Simulation summary

monoclinic ordered GaSe$_{0.5}$S$_{0.5}$ (C2/m) by r2SCAN+D3(BJ) -> lattice constant a 15.95 Å, lattice constant b 3.678 Å, lattice constant c 6.355 Å, density 4.509 g/cm³, mean distance to the nearest neighbour 2.364 Å, β of the conventional cell 98.03 °
monoclinic MoSSe (Cm), free-standing 2D crystal, 3 monolayers by HSE06@PBE (remark: doubtful) -> electron affinity 3.85 eV
H2CdO2, neutral O vacancy in a sheet, 35-atom cell by PBE+D3(BJ) (remark: doubtful) -> ionization energy 4.16 eV
orthorhombic Ni$_{2}$PI(100) surface (Pmn2$_{1}$), 5.2 Å thick film by r2SCAN+rVV10 -> density of states within about 0.2 eV of the Fermi level 0.656 states/eV per atom
trigonal ordered InAs$_{0.5}$Sb$_{0.5}$ (P3m1), Bi-for-Sb substitution (Bi$_{Sb}$) (site 1 of 3), on 1 of 9 sublattice sites by r²SCAN -> lattice constant a 4.486 Å, lattice constant c 22.03 Å, mean distance from the doped site to its 4 nearest neighbours 2.862 Å, change in volume per atom 0.496 %
rock-salt BaSe (Fm-3m) by PBE+D4 -> volume 35.8 Å³/atom; vs experimental value: volume = 35.94 Å³/atom (diffraction)
rock-salt YBi (Fm-3m), (110) surface, 6.6 Å film by vdW-DF-cx -> surface energy 1.27 J/m2
tetragonal ordered In$_{0.5}$Al$_{0.5}$MnGe (P4mm) by GGA-PBE -> formation energy -0.06 eV/atom